Calculated properties

Crystal & Space group & Case & experiment & Functional & Remark & Least direct gap by G0W0 from r2SCAN [eV] & Excess of the least direct gap over the band gap by G0W0 from r2SCAN [eV] \\
\hline
Be3MgSiC3 & #11 & start: r²SCAN & - & G0W0 from r²SCAN & - & 3.02 & 0.29 \\
GeTa2O6 & #31 & start: r²SCAN & - & G0W0 from r²SCAN & - & 2.79 & 0.03 \\
MgAl2S4 & I-4 & start: r²SCAN & MgAl2S4 (Pnma): optical gap 4.33 eV (at 13 K, by optical absorption, on a single crystal) & G0W0 from r²SCAN & - & 5.40 & 0.04 \\
SrLi2GeO4 & #121 & - & - & G0W0 from r²SCAN & - & 7.25 & 0.09 \\
cubic elpasolite YKCs2F6 & - & - & - & G0W0 from r²SCAN & - & 10.69 & 0.00 \\
Cd2Na6S5 & #44 & - & - & G0W0 from r²SCAN & - & 3.68 & 0.00 \\
AgScP2Se6 & P-31c & start: r²SCAN & - & G0W0 from r²SCAN & - & 2.73 & 0.08 \\
chalcopyrite MgSiAs2 & - & - & band gap 1.83 eV & G0W0 from r²SCAN & - & 2.17 & 0.00 \\
ScAlCO & P-3m1 & start: r²SCAN & - & G0W0 from r²SCAN & - & 2.77 & 1.24 \\
RhTaBa2Se6 & #164 & start: r²SCAN & - & G0W0 from r²SCAN & - & 1.19 & 0.00 \\
Na3BO3 & #2 & start: r²SCAN & - & G0W0 from r²SCAN & - & 6.59 & 0.07 \\
LiCaF3 & Pnma & start: r²SCAN & - & G0W0 from r²SCAN & - & 12.76 & 0.00 \\
Ho3LaS6 & #11 & - & - & G0W0 from r²SCAN & 4f levels left out & 2.33 & 0.00 \\
orthorhombic GeS & #62 & start: r²SCAN & smallest direct gap 1.6 eV (single crystal, room-temperature absorption) & G0W0 from r²SCAN & - & 1.59 & 0.54 \\
KInI2 & P4/mmm & start: r²SCAN & - & G0W0 from r²SCAN & - & 2.95 & 0.00 \\
ZnIn2S4 & R3m & start: r²SCAN & ZnIn2S4 (hexagonal, P63mc): band gap 2.4 eV (powder, UV-vis diffuse reflectance) & G0W0 from r²SCAN & - & 1.35 & 0.00 \\
LuAlB2O6 & #148 & - & - & G0W0 from r²SCAN & - & 9.13 & 0.00 \\
BeNaAs & #129 & start: r²SCAN & - & G0W0 from r²SCAN & - & 2.53 & 0.04 \\
double perovskite MoMgSr2O6 & #87 & - & band gap 2.7 eV (powder, diffuse reflectance) & G0W0 from r²SCAN & - & 4.05 & 0.01 \\
HgBaO2 & #166 & start: r²SCAN & - & G0W0 from r²SCAN & - & 4.64 & 0.02 \\
BeRb4P2 & #166 & start: r²SCAN & - & G0W0 from r²SCAN & - & 2.39 & 0.15 \\
Nb7Li7O8S6 & #143 & start: r²SCAN & - & G0W0 from r²SCAN & - & 1.84 & 0.20 \\
ordered Cs1.5Na0.5BeF4 & #164 & - & - & G0W0 from r²SCAN & - & 11.58 & 0.09 \\
Be4Si2O7(OH)2 & Cmc21 & start: r²SCAN & - & G0W0 from r²SCAN & - & 9.92 & 0.19 \\
WLi2O4 & #122 & start: r²SCAN & - & G0W0 from r²SCAN & - & 7.93 & 0.03 \\
CsTaF6 & R-3 & - & - & G0W0 from r²SCAN & - & 11.28 & 0.02 \\
PbRb2O3 & #36 & start: r²SCAN & - & G0W0 from r²SCAN & - & 3.35 & 0.02 \\
ZnS2O7 & #5 & - & - & G0W0 from r²SCAN & - & 8.94 & 0.31 \\
KGeI3 & #11 & start: r²SCAN & - & G0W0 from r²SCAN & - & 3.72 & 0.19 \\
double perovskite TaInBa2O6 & - & - & - & G0W0 from r²SCAN & - & 6.38 & 0.03 \\
cubic perovskite CaKF3 & - & - & CaKF3 (Pnma): band gap 10.86 eV & G0W0 from r²SCAN & - & 10.97 & 0.17 \\
OsSbTe & #14 & start: r²SCAN & - & G0W0 from r²SCAN & - & 1.58 & 0.24 \\